Computed values

HSE06 hybrid DFT gives Au2O8Sr5 in I4/mmm a calculated bandgap of 3.0 eV.

DD-r2SCANH with spin-orbit coupling predicts that BiScSe3 in P21/m has a calculated bandgap of 1.0 eV.

HSE06+D3 predicts that O24Pb23Sn in Amm2 has a calculated bandgap of 1.6 eV.

r2SCAN+rVV10 gives SSe2Sm2 in Cmcm (remark: 4f levels left out) a calculated bandgap of 0.7 eV.

an optimally tuned hybrid with spin-orbit coupling predicts that copper(I) tetracyanoborate in P-43m has a calculated bandgap of 5.9 eV.

evGW0 gives Ge2LiN3 in Cmc21 a calculated bandgap of 5.2 eV. When Ge2LiN3 (Cmc21) is measured, the band gap is 3.9 eV (powder, diffuse reflectance).

HSE06 hybrid DFT gives Se2TeZn3 in Cc a calculated bandgap of 2.3 eV.

HSE06 hybrid DFT gives calcium metaplumbate in Pnma a calculated bandgap of 1.7 eV.